Computed values

DFT (r2SCAN) run on tetragonal Li₂MnSiS₄ (space group I4̄, tetragonal) finished: highest magnetic moment on any atom = 4.19 Bohr magnetons, μ_0M_s = 0.00 T, lowest energy among non-FM spin configurations, referenced to FM = -6 meV per magnetic atom
DFT (r2SCAN) run on Cu3Au-type MnZn₃ finished: highest magnetic moment on any atom = 3.55 Bohr magnetons, μ_0M_s = 0.00 T, spin polarization ratio at the Fermi energy (absolute value) = 0.00 %, lowest energy among non-FM spin configurations, referenced to FM = -39 meV per magnetic atom [expt.: MnZn3 (α): ordered moment 2.5 μB (for Mn, neutron diffraction)]
DFT (r2SCAN) run on TbFeGe (space group P4/nmm) (remark: 4f moments left out) finished: highest magnetic moment on any atom = 3.03 Bohr magnetons, μ_0M_s = 0.56 T, spin polarization ratio at the Fermi energy (absolute value) = 72 %, lowest energy among non-FM spin configurations, referenced to FM = 7 meV per magnetic atom
DFT (r2SCAN) run on tetragonal V₅Mn₄Ru (space group P4/mmm, tetragonal) finished: highest magnetic moment on any atom = 2.73 Bohr magnetons, μ_0M_s = 0.03 T, spin polarization ratio at the Fermi energy (absolute value) = 2 %
r²SCAN+rVV10 run on Ti8Nb (space group P6/mmm) finished: highest magnetic moment on any atom = 0.60 Bohr magnetons, μ_0M_s = 0.00 T, spin polarization ratio at the Fermi energy (absolute value) = 0.00 %, lowest energy among non-FM spin configurations, referenced to FM = -8 meV per magnetic atom
DFT (r2SCAN) run on rhombohedral Zr₃TaFe₈ (space group R3m, rhombohedral) finished: highest magnetic moment on any atom = 2.49 Bohr magnetons, μ_0M_s = 0.98 T, spin polarization ratio at the Fermi energy (absolute value) = 9 %, lowest energy among non-FM spin configurations, referenced to FM = 91 meV per magnetic atom
r²SCAN+rVV10 run on monoclinic Ni₂CoSe₄ (space group Cm, monoclinic) finished: highest magnetic moment on any atom = 0.73 Bohr magnetons, μ_0M_s = 0.01 T, spin polarization ratio at the Fermi energy (absolute value) = 33 %
OFR2 run on B2 CoGa (space group Pm-3m) finished: highest magnetic moment on any atom = 0.49 Bohr magnetons, μ_0M_s = 0.00 T, spin polarization ratio at the Fermi energy (absolute value) = 0.00 %, lowest energy among non-FM spin configurations, referenced to FM = -19 meV per magnetic atom
DFT (r2SCAN) run on rhombohedral Mn₂FeTaO₆ (space group R3, rhombohedral) finished: highest magnetic moment on any atom = 4.07 Bohr magnetons, μ_0M_s = 0.00 T, lowest energy among non-FM spin configurations, referenced to FM = -134 meV per magnetic atom
r²SCAN+U+rVV10 run on Ba2CoGe2O7 (space group P-421m) finished: highest magnetic moment on any atom = 2.51 Bohr magnetons, μ_0M_s = 0.00 T, lowest energy among non-FM spin configurations, referenced to FM = -3 meV per magnetic atom [expt.: ordered moment 2.81 μB (melilite type, orthorhombic Cmm2 description, single crystal, for Co, 0 K, unpolarized single-crystal neutron diffraction), saturation moment per atom 0.275 μB (in a saturating field, in the basal plane, 4 K, magnetization)]
DFT (r2SCAN) run on trigonal Pt₅Ag (space group P3̄m1, trigonal) (remark: the magnetic order is undecided) finished: highest magnetic moment on any atom = 0.24 Bohr magnetons, μ_0M_s = 0.11 T, spin polarization ratio at the Fermi energy (absolute value) = 20 %, lowest energy among non-FM spin configurations, referenced to FM = 1 meV per magnetic atom
r²SCAN+U run on CaMn2O4 (space group Fddd) finished: highest magnetic moment on any atom = 3.30 Bohr magnetons, μ_0M_s = 0.00 T, lowest energy among non-FM spin configurations, referenced to FM = -52 meV per magnetic atom [expt.: CaMn2O4 (orthorhombic, Pbcm): ordered moment 3.6 μB (for Mn, 4.2 K)]
DFT (r2SCAN) run on trigonal MnFe₅Ge₃ (space group P3̄1m, trigonal) (remark: the magnetic order is undecided) finished: highest magnetic moment on any atom = 3.43 Bohr magnetons, μ_0M_s = 1.16 T, spin polarization ratio at the Fermi energy (absolute value) = 43 %, lowest energy among non-FM spin configurations, referenced to FM = -18 meV per magnetic atom
r²SCAN+U run on trigonal LiMnVF₆ (space group P321, trigonal) (remark: the magnetic order is undecided) finished: highest magnetic moment on any atom = 4.25 Bohr magnetons, μ_0M_s = 0.34 T, lowest energy among non-FM spin configurations, referenced to FM = -5 meV per magnetic atom
r²SCAN+U run on Mn3Fe4V6O24 (space group P-1) finished: highest magnetic moment on any atom = 4.14 Bohr magnetons, μ_0M_s = 0.00 T, lowest energy among non-FM spin configurations, referenced to FM = -25 meV per magnetic atom
DFT (r2SCAN) run on tetragonal Fe₂Ni₃ (space group I4/mmm, tetragonal) finished: highest magnetic moment on any atom = 2.96 Bohr magnetons, μ_0M_s = 1.65 T, spin polarization ratio at the Fermi energy (absolute value) = 55 %, lowest energy among non-FM spin configurations, referenced to FM = 31 meV per magnetic atom [expt.: Fe0.4Ni0.6 (alloy, Fm-3m): saturation moment per atom 1.5 μB (magnetisation)]
r²SCAN+rVV10 run on cubic Nb₆PtGe (space group Pm3̄, cubic) (remark: the magnetic order is undecided) finished: highest magnetic moment on any atom = 0.14 Bohr magnetons, μ_0M_s = 0.12 T, spin polarization ratio at the Fermi energy (absolute value) = 13 %, lowest energy among non-FM spin configurations, referenced to FM = 3 meV per magnetic atom
r²SCAN+U run on tetragonal Sr₈Fe₈O₂₃ (remark: the magnetic order is undecided) finished: highest magnetic moment on any atom = 3.71 Bohr magnetons, μ_0M_s = 0.66 T, spin polarization ratio at the Fermi energy (absolute value) = 100 %
DFT (r2SCAN) run on orthorhombic Sc₂CuSe (space group Pnma, orthorhombic) (remark: the magnetic order is undecided) finished: highest magnetic moment on any atom = 0.08 Bohr magnetons, μ_0M_s = 0.05 T, spin polarization ratio at the Fermi energy (absolute value) = 5 %, lowest energy among non-FM spin configurations, referenced to FM = 1 meV per magnetic atom
DFT (r2SCAN) run on monoclinic Y₂ScTe₄ (space group C2/m, monoclinic) finished: highest magnetic moment on any atom = 0.36 Bohr magnetons, μ_0M_s = 0.00 T, spin polarization ratio at the Fermi energy (absolute value) = 0.00 %, lowest energy among non-FM spin configurations, referenced to FM = -8 meV per magnetic atom
r²SCAN+U run on monoclinic Mg₂Ru₃O₈ (space group C2/m, monoclinic) (remark: the magnetic order is undecided) finished: highest magnetic moment on any atom = 1.20 Bohr magnetons, μ_0M_s = 0.16 T, lowest energy among non-FM spin configurations, referenced to FM = -22 meV per magnetic atom
DFT (r2SCAN) run on cubic AgCr₂Se₄ (space group Fd3̄m, cubic) finished: highest magnetic moment on any atom = 2.90 Bohr magnetons, μ_0M_s = 0.41 T, spin polarization ratio at the Fermi energy (absolute value) = 47 %, lowest energy among non-FM spin configurations, referenced to FM = 40 meV per magnetic atom
DFT (r2SCAN) run on trigonal KV₂I₆ (space group P3̄1m, trigonal) (remark: the magnetic order is undecided) finished: highest magnetic moment on any atom = 2.36 Bohr magnetons, μ_0M_s = 0.16 T, spin polarization ratio at the Fermi energy (absolute value) = 100 %, lowest energy among non-FM spin configurations, referenced to FM = 0.0 meV per magnetic atom
DFT (r2SCAN) run on orthorhombic GdTe₃ (gadolinium tritelluride) (space group Cmcm, orthorhombic) finished: highest magnetic moment on any atom = 7.07 Bohr magnetons, μ_0M_s = 0.00 T, spin polarization ratio at the Fermi energy (absolute value) = 0.00 %